Formula	Symmetry	Case	experimental value	Theory	Result
Co2Ni	Pnma	-	-	r²SCAN	density of states within about 0.4 eV of the Fermi level 0.869 states/eV per atom; spin polarisation near the Fermi level -71.62 %; largest spin moment on one atom 1.907 μB
trigonal Cu4YLaLi2P4	P-3m1, #164	(1,1) superlattice	-	r²SCAN	formation energy -0.92 eV per atom
tetragonal FeLaGe3	I4mm, #107	-	a = 4.368, c = 9.985 Å (powder X-ray diffraction)	GGA-PBEsol	density 7.498 g/cm³; mean distance to the nearest neighbour 2.453 Å; lattice constant a 4.302 Å; lattice constant c 9.876 Å; mean distance from La to its 17 nearest neighbours 3.278 Å
monoclinic SnZrS2TeSe	Pm, #6	(2,2) superlattice	-	HISS+SOC	density of states within about 0.4 eV of the Fermi level 0.126 states/eV per atom
monoclinic VHf4	C2/m, #12	-	-	MACE-MPA-0 (machine-learned potential)	shear modulus (Hill average) 36.03 GPa; Young's modulus (Hill average) 96.78 GPa; highest zone-centre vibration of the computed cell 139.9 cm⁻¹; Poisson's ratio (Hill average) 0.343; longitudinal speed of sound in a polycrystal 3.499 km/s; transverse speed of sound in a polycrystal 1.710 km/s
orthorhombic Au2Cs2TeSe	Amm2, #38	(1,1) superlattice	-	HSE	hole mass (harmonic mean over directions) 0.752 m_e
tetragonal LaCa2GeN	P4/mmm, #123	-	-	HSE	density of states within about 0.4 eV of the Fermi level 0.041 states/eV per atom
L10 IrTa	-	-	-	TPSS	formation energy -0.59 eV per atom
rhombohedral Ac2H2ClFI2	R3m, #160	(1,1) superlattice	-	rVV10	elastic constant C33 39.24 GPa; elastic constant C44 7.18 GPa; Poisson's ratio (Hill average) 0.304
TaWCo8Cu2	P-4m2	1 + 1 superlattice	-	GGA-PBEsol	reflectance at 589 nm 60.97 %; refractive index at 589 nm 3.498; refractive index at 193 nm 1.116
tetragonal ZrHfSc2N4	P4/mmm, #123	(2,2) superlattice	-	GGA-PBEsol	volume 11.3 Å³ per atom
Ba2PtCuSb2	P-6m2	-	-	MGGAC	calculated band gap 0.00 eV
KNaNb2O6	P4mm	2 + 2 superlattice	-	HSE	median energy of the optical transitions 8.181 eV
monoclinic Ba4Sb2Sn2AsP	Pm, #6	(1,1) superlattice	-	GGA-PBEsol	formation energy -0.83 eV per atom
tetragonal Bi2InSr	P4/mmm, #123	-	-	r²SCAN+D4	calculated band gap 0.00 eV
tetragonal LiEuTeF	P4/nmm, #129	-	-	PBEsol+U	net magnetic moment 1.75 μB per atom
orthorhombic VHfW2S8	Pma2, #28	(2,2) superlattice	-	r²SCAN+D3(BJ)	volume 18.8 Å³ per atom
trigonal GaInAs2	P3m1, #156	(3,3) superlattice	-	GGA-PBEsol	shear modulus (Hill average) 30.35 GPa; Young's modulus (Hill average) 77.93 GPa; Poisson's ratio (Hill average) 0.284; Vickers hardness (empirical estimate) 4.582 GPa; longitudinal speed of sound in a polycrystal 4.296 km/s; transverse speed of sound in a polycrystal 2.359 km/s
orthorhombic RuB2	-	-	volume 8.97 Å³/atom (diffraction)	r²SCAN	volume 9.0 Å³ per atom
trigonal Cu3YAsP	P3m1, #156	(1,1) superlattice	-	GGA-PBEsol	formation energy -0.56 eV per atom
orthorhombic TlRbF2	Pmma, #51	(4,4) superlattice	-	r²SCAN+rVV10	volume 21.5 Å³ per atom
lithium niobate-type ZnGeO3	-	-	-	HSE	onset of strong absorption (10 per μm) 5.106 eV; reflectance at 589 nm 10.59 %; refractive index at 589 nm 1.965; extinction coefficient at 589 nm 0.000; refractive index at 193 nm 2.200; extinction coefficient at 193 nm 0.287
tetragonal ZnMgC	P4/mmm, #123	(2,2) superlattice	-	TM	volume 12.1 Å³ per atom
rhombohedral EuRbO2	R-3m, #166	-	-	r²SCAN	largest spin moment on one atom 5.930 μB